Formula, Space group, Case, Functional, Result, measured
Pb2HgCl6, Pmc21, -, r2SCAN+rVV10, enthalpy of formation -1.19 eV/atom, -
Mn3TiO2N2, Pmn21, -, r2SCAN+rVV10, net magnetic moment μ 0.00 μB per atom, -
K7Au2O3I3, Amm2, -, r2SCAN, crystal density 4.40 g cm⁻³; energy relative to competing phases 14 meV atom⁻¹; atomisation energy per atom 3.02 eV/atom, -
potassium hexafluoroiodate (KIF6), R-3, -, r2SCAN, crystal density 3.72 g cm⁻³; atomisation energy per atom 2.94 eV/atom, -
Li2MoO4, P21, -, PBE, enthalpy of formation -2.17 eV/atom, "Li2MoO4 (R-3): formation enthalpy = -1520 kJ/mol (298.15 K, National Bureau of Standards evaluation of thermochemical measurements)"
AlOCl, Pmmn, orbitals: Al Cl O, r2SCAN+D4, theoretical difference between the minimum direct gap and the fundamental band gap of the freestanding monolayer 0.28 eV; ionisation energy of a free-standing layer 8.22 eV; vacuum level offset ΔE_vac between the two sides of an isolated layer 0.00 eV; theoretical Eg(monolayer) − Eg(bulk) 0.19 eV; total magnetic moment per area of an isolated single layer 0 μB per nm², -
Sr2FeRuO6, P4/mmm, -, r2SCAN, volume 12.1 Å^3/atom, -
CsLiSnAs2, I-4m2, -, r2SCAN+rVV10, crystal density 4.89 g cm⁻³; energy relative to competing phases -38 meV atom⁻¹; atomisation energy per atom 3.00 eV/atom, -
ZrTa2WOs2, P4/mmm, -, r2SCAN, volume 16.8 Å^3/atom, -
Tl3Cu4Te4, I4/mmm, without spin polarization, r2SCAN, theoretical band gap Eg 0.00 eV, -
Li2SiN2, I-42d, -, r2SCAN, crystal density 2.57 g cm⁻³; energy relative to competing phases 47 meV atom⁻¹; atomisation energy per atom 4.55 eV/atom, -
Cs2NaSbBr6, Fm-3m, -, r2SCAN+rVV10, crystal density 4.16 g cm⁻³; energy relative to competing phases 15 meV atom⁻¹; atomisation energy per atom 2.93 eV/atom, -
CuFeCl4, P-42c, -, r2SCAN, site magnetic moment (max.) 3.71 μ_B; spontaneous magnetization 0.00 T; energy change from FM to the most stable non-FM ordering -1 meV per magnetic atom, -
TlMnF4, C2/c, -, r2SCAN+rVV10, bulk modulus B 41 GPa, -
Al3AsO6, R3, -, HSE06, theoretical band gap Eg 5.50 eV, -
RbPbF3, Pnma, -, PBE, theoretical band gap Eg 3.53 eV, -
iridium monoboride (IrB), P63/mmc, -, r2SCAN, bulk modulus B 278 GPa, -
Cu4TiS4, R3m, -, PBE, volume 18.4 Å^3/atom, -
dolomite-type BaSn(BO3)2, -, -, r2SCANh, net magnetic moment μ 0.00 μB per atom, -
Cs2Hg2MnS4, I-4, -, PBE, net magnetic moment μ 0.00 μB per atom, -
Cu2GeN2, I-42d, -, HSEsol, enthalpy of formation 0.11 eV/atom, -
Be3Al2Si5C8, R3m, -, r2SCAN, net magnetic moment μ 0.00 μB per atom, -
Ce3ThO8, Cmmm, -, HSE06, theoretical band gap Eg 3.43 eV, -
KNiCuP2, P4/nmm, -, r2SCAN, enthalpy of formation -0.40 eV/atom, -
KAu3S2, P-3m1, -, an optimally tuned hybrid with spin-orbit coupling, theoretical band gap Eg 2.40 eV, -
PbGe2O6, P-31m, -, PBEsol, crystal density 7.59 g cm⁻³; DOS at the Fermi level 0.01 per eV per atom, -
ScTi2Co, Cmcm, -, PBE, volume 17.1 Å^3/atom, -
Ra2BiTaO6, C2, -, HSE06, volume 16.5 Å^3/atom, -
stannite copper zinc silicon sulfide, -, -, the RPA on the volume (on PBEsol's orbitals), RPA equilibrium volume 18.04 Å^3/atom, "Cu2ZnSiS4 (Pmn21): volume = 18.26 Å³/atom (296 K, diffraction)"
GaGeI5, P-1, -, r2SCAN+D4, enthalpy of formation -0.41 eV/atom, -
InTe2O5F, C2221, -, r2SCAN, volume 14.8 Å^3/atom, "volume = 14.30 Å³/atom (293 K, diffraction)"
tsumoite (bismuth monotelluride), -, -, r2SCAN+D4, enthalpy of formation -0.23 eV/atom, "formation enthalpy = -34 kJ/mol (298 K, EMF of concentration cells)"